Computed values

PBEsol predicts that fluorite-type PtIn2 (remark: doubtful: two programs disagree under PBEsol) has a volume of 21.5 Å³/atom. Experiment gives it a volume of 21.48 Å³/atom (diffraction). r²SCAN+D3(BJ) gives Zr2SSeTe2 [P3m1] a volume of 27.4 Å³/atom.